Calculated properties

According to DFT-PBEsol, the (110) surface of GaB$_2$As$_3$ [Cmc2$_1$, no. 36] (film thickness 5.4 Å) has a surface energy of 1.0 J/m². According to rev-vdW-DF2, a neutral tellurium interstitial in MoWTe$_4$ [P-6m2, no. 187] (24-atom simulation cell, with respect to the elemental phases) has a formation energy of 4.0 eV. According to r2SCAN+rVV10, TiZrO$_4$ [Pc, no. 7] has a calculated widest gap near the Fermi level of 3.315 eV and a calculated gap between filled and empty levels of 3.315 eV. As measured, TiZrO4 (alloy, Pbcn) has a band gap of 3.65 eV (diffuse reflectance at room temperature). At the PET-MAD-S 1.6 (machine-learned potential) level, gamma-CuBr shows a volume of 23 Å³ per atom. Experiment gives it a volume of 23.09 Å³/atom (diffraction). At the rSCAN level, SnGeSi$_2$O$_8$ [P3, no. 143] (remark: doubtful: it includes the strain energy of another functional's geometry) shows a formation energy of -2.3 eV per atom. According to DFT-PBEsol, a neutral Ga vacancy in GaAlO3 [R3c] (40-atom cell) has a net spin moment of the cell of 2.998 μB and a largest spin moment on one atom of 0.381 μB. At the PET-MAD-S 1.6 (machine-learned potential) level, tungsten on the zirconium site (site 3 of 3) in Al$_2$Zr$_5$C$_3$ [C2/m, no. 12] (1 of 15 replaced) shows a substitution energy of 1.1 eV. At the DFT-PBEsol level, neutral niobium on the tantalum site in Nb$_3$TaN$_4$ [C2, no. 5] (supercell size: 32 atoms) shows a density of states within about 0.4 eV of the Fermi level of 0.114 states/eV per atom. At the DFT-PBEsol level, PtTe [R-3m] shows a formation energy of -0.4 eV per atom. At the HSE06@PBE level, an ultrathin sheet of MoWSe$_4$ [Pmma, no. 51] (2L) shows a calculated smallest direct gap of 1.743 eV. Measurements on bulk MoWSe4 (alloy, P63/mmc) find a smallest direct gap of 1.6 eV (80 K, reflectance). According to revPBE, the (010) surface of NiCoMn$_2$P$_2$ [P2$_1$/m, no. 11] (film thickness 3.4 Å) has a work function of 4.2 eV. According to PET-OMat-S (machine-learned potential), Al$_4$GaAs$_5$ [Cm, no. 8] has a shear modulus (Hill average) of 39.72 GPa, a Young's modulus (Hill average) of 99.05 GPa, a Poisson's ratio (Hill average) of 0.247, a Vickers hardness (empirical estimate) of 5.998 GPa, a longitudinal speed of sound in a polycrystal of 5.514 km/s and a transverse speed of sound in a polycrystal of 3.197 km/s. At the DFT-PBEsol level, L11 NiCu [R-3m] shows a volume of 11 Å³ per atom. According to PW91, IrAl3 [P63/mmc] has a density of states within about 0.4 eV of the Fermi level of 0.218 states/eV per atom. At the DFT-PBE level, the (001) surface of GeO$_2$ [C2/m, no. 12] (film thickness 12.8 Å) shows a calculated band gap of 1.5 eV. Experimentally, bulk GeO2 (rutile, P42/mnm) has a band gap of 4.68 eV (10 K, optical absorption). At the RPBE level, the (100) surface of MoFeAl [I4mm] (5.7 Å film) (remark: doubtful) shows a density of states within about 0.2 eV of the Fermi level of 1.087 states/eV per atom. According to DFT-r2SCAN, the (100) surface of HfCaO$_2$Te [I4mm, no. 107] (film thickness 5.7 Å) has a work function of 3.3 eV. According to PBE0@PBE, a neutral oxygen vacancy (3-fold site) in AlInO$_3$ [P6$_3$/mmc, no. 194] (supercell size: 30 atoms) has a calculated gap between filled and empty levels of 2.228 eV. According to DFT-PBE, CuAgCl$_2$ [P3m1, no. 156] has an electron effective mass of 0.21 electron masses. At the vdW-DF-C09 level, IrPdGe [Pm, no. 6] shows a formation energy of -0.2 eV per atom. According to DFT-PBE, a thin (111)-oriented layer of ZnLi (about 11 Å thick, with cadmium in place of the outermost lithium) has a mean distance to the nearest neighbour of 2.663 Å, a height between the outermost atoms of 10.21 Å and a distance from a replaced site to the nearest atom of the rest of the film of 2.776 Å. At the vdW-DF-cx level, CuFe [P4/mmm, no. 123] (remark: doubtful: the cell and its end members may not have kept one structure) shows an energy of mixing from Cu and Fe in the Fm-3m structure of 140.8 meV/atom. According to PBE+D3(BJ), a neutral magnesium vacancy in LiNbO3-type MgSiO$_3$ (40-atom simulation cell, with respect to the elemental phases) has a formation energy of 8.5 eV. According to PBE+D3(BJ), a sheet of ScAgP2S6 [P-31c] (1 layer) has an ionization energy of 6.1 eV. At the MACE-MPA-0 (machine-learned potential) level, a neutral oxygen vacancy in Zr$_3$O [P6$_3$22, no. 182] (O-rich environment, 24 atoms per supercell) shows a formation energy of 5.8 eV. At the DFT-PBEsol level, the (100) surface of SnRh$_2$ [Pnma, no. 62] (film thickness 11.0 Å) shows a work function of 4.5 eV. According to DFT-PBEsol, the (100) surface of PdCo$_2$ [Immm, no. 71] (film thickness 6.5 Å) has a calculated band gap of 0.0 eV. According to WC, VNb$_2$TaO$_8$ [P-1, no. 2] has a magnetic moment of 0.3 μB per atom. According to DFT-PBE, Ba3Ca3Hg4 [Amm2] (remark: doubtful: it relaxed to a cell whose proportions differ from the given one's by over 8%) has a volume of 34 Å³ per atom. According to DFT-PBEsol, the (100) surface of BiAu$_3$ [Pmmn, no. 59] (film thickness 4.6 Å) (remark: doubtful) has a density of states within about 0.2 eV of the Fermi level of 0.314 states/eV per atom. At the DFT-PBE level, the (001) surface of SnZnO$_3$ [C2/m, no. 12] (film thickness 18.0 Å) shows a mean distance to the nearest neighbour of 1.974 Å, a distance between the film's outermost nuclei of 16.65 Å and a shortest distance between two atoms of 1.891 Å. At the DFT (LDA) level, oxygen on the boron site in AlB2-type VB$_2$ [P6/mmm, no. 191] (1 of 16 replaced) shows a density of states within about 0.4 eV of the Fermi level of 0.408 states/eV per atom.